## ScHfRu2 (Fm-3m, #225)
r2SCAN results
energy of formation: -0.8 eV per atom

## NaLiS (P63/mmc, #194)
r2SCAN results
calculated band gap: 3.9 eV

## tantalum oxyphosphate (Pnma, #62)
HSE06 results
calculated least direct gap: 4.60 eV

## CdPdF4 (I4/mcm, #140)
r2SCAN results
density: 6.24 g/cm³
energy above competing phases: 24 meV/atom
cohesive energy: 3.38 eV/atom

## lithium thioantimonite (R3c, #161)
r2SCAN+rVV10 results
net moment: 0.0 μB per atom

## Zr5Os3H (P63/mcm, #193)
a learned potential, at 300 K with vibrations, on a structure that the potential relaxed and DFT didn't results
volume at 300 K with vibrations by a learned potential: 17.09 Å³ per atom

## zinc phosphorus trisulfide (C2/m, #12)
r2SCAN results
density: 3.08 g/cm³
energy above competing phases: 11 meV/atom
cohesive energy: 3.27 eV/atom
experiment: density 3.24 g/cm³ (monoclinic, calculated from lattice parameters, X-ray)

## Ta6AuGa (Pm-3, #200)
PBEsol results
density: 16.38 g/cm³
states at Fermi level: 1.66 per eV per atom

## SiH2 (Cmcm, #63)
HSE06 results
calculated band gap: 3.9 eV

## CsHgScSe3 (P21/m, #11)
HSE06 results
calculated band gap: 2.0 eV

## demicheleite-(I) (BiSI) (Pnma)
r2SCAN+rVV10 results
remark: without LO-TO splitting
top optical phonon: 294 cm⁻¹
experiment: BiSI (orthorhombic paraelectric, Pnma): highest zone-centre phonon 285 cm⁻¹ (film, Raman)

## NaCu5S3 (P6322, #182)
r2SCAN results
net moment: 0.0 μB per atom

## CaCuTeI (P-3m1)
HSE06+D3 results
volume: 28 Å³ per atom

## RbAc2CuSeS3 (Ama2, #40), nonmagnetic calculation
r2SCAN results
volume: 30 Å³ per atom

## Cs2TlBiF6 (Fm-3m, #225)
HSE06, of the electrons alone, at long wavelengths results
birefringence: 0.000
refractive index: 1.603

## CsCu3S2 (P-3m1, #164)
r2SCAN+rVV10 results
volume: 26 Å³ per atom